Computed values

MS1 predicts that ScAlTa2O8 (space group Imm2) has a cell volume per atom of 11.2 Å^3/atom.
mBEEF gives Ti3Pt2PdZn2Al (space group Amm2) a density of states within about 0.2 eV of the Fermi energy of 0.589 states/eV per atom.
PET-MAD-S 1.6 (machine-learned potential) gives ScMoC₂ (space group P6₃/mmc, No. 194) (remark: without LO-TO splitting) a highest-frequency Γ mode without LO–TO splitting of 728 cm-1.
Experiment gives AuAgTe4 (P2/c) a bulk modulus of 41.1 GPa (low-pressure monoclinic P2/c, single crystal, 300 K, high-pressure XRD). DFT-PBEsol gives AuAgTe4 (space group P2/c) a bulk modulus of 37 GPa.
DFT (LDA) gives ordered MgAl₀.₅Ga₀.₅AsO (space group Pc, No. 7) a MgGaAsO–MgAlAsO mixing energy (Pca21 endmembers as reference) of 0.734 meV per atom and a direction-averaged hole mass m_h (harmonic mean) of 1.165 m_e.
DD-r2SCANH gives ordered Sr₀.₅Ca₀.₅O (space group I4₁/amd, No. 141) a calculated electronic band gap of 6.14 eV.
DFT-r2SCAN predicts that Cd4STe3 (space group Pmm2) has a cell volume per atom of 32.5 Å^3/atom.
DFT-PBEsol gives ordered BaHf₀.₅Zr₀.₅P₂ (space group P2/m, No. 10) (remark: without LO-TO splitting) a highest-frequency Γ mode without LO–TO splitting of 314 cm-1.
DFT-r2SCAN gives Ba2PtH4 (space group I4/mmm) a cell volume per atom of 17.5 Å^3/atom.
revTPSS predicts that Ba₂BeN₂ (space group I4/mmm, No. 139) has a cell volume per atom of 20.4 Å^3/atom.
DFT-PBEsol gives PbSnSe2 (space group Pmmn) a cell volume per atom of 27.2 Å^3/atom.
TPSS predicts that MnRh2Al3 (space group P4/mmm) (+1% biaxial strain in the (110) plane) has a net magnetization of 0.39 μB/atom.